| Compound | Symmetry | System | Theory | Remark | Volume [Å³/atom] | experiment |
|---|---|---|---|---|---|---|
| Zr₆AgZn | #200 | - | r²SCAN | - | 21.0 | - |
| SnZr3S4Se4 | P3m1 | - | rev-vdW-DF2 | - | 24.4 | - |
| zirconium molybdate | #164 | P = 3 GPa | SCAN+rVV10 | - | 12.9 | ZrMo2O8 (C2/c) at ambient pressure: volume 13.00 Å³/atom (diffraction) |
| In₅Ga₃Te₄Se₄ | #156 | -1% biaxial strain parallel to (0001) | rev-vdW-DF2 | - | 30.6 | - |
| Hf₃Pd₂Al₃ | #189 | [11̄00] axis strained uniaxially by -1% | r2SCAN-L | - | 18.2 | - |
| Sc₂OsPd | #123 | - | DFT-LDA | - | 16.2 | - |
| SiNiGe | #62 | - | r²SCAN | - | 14.3 | - |
| Nb8Ag | I4/mmm | - | GFN1-xTB (tight binding) | - | 18.1 | - |
| Zr₃PtNiZnAl₃ | #174 | - | MACE-MPA-0 (machine-learned potential) | - | 17.1 | - |
| Na₃LiGa₄C₄ | #187 | - | GGA-PBEsol | - | 14.6 | - |
| Ti₄Mn₃Pd | #123 | [110] axis strained uniaxially by -1.6% | SevenNet-l3i5 (machine-learned potential) | - | 13.9 | - |
| Hf₂CoNiSi₂Ge₂ | #6 | 50% unlike-species pairs, Pm ordering | PET-OMat-S (machine-learned potential) | - | 14.9 | - |
| RuNiCu | #44 | P = 7.5 GPa | SCAN | - | 11.4 | - |
| HfRh₅ | #65 | -1.5% biaxial strain parallel to (100) | PET-OMAD-S (machine-learned potential) | - | 14.1 | - |
| L12 FePt3 | Pm-3m | at 2.5 GPa | MEAM (force field) | not the ground state | 14.1 | FePt3 (Pm-3m) at ambient pressure: volume 14.42 Å³/atom (diffraction) |
| YRu₂Zn₃ | #191 | - | r2SCAN+rVV10 | - | 16.2 | - |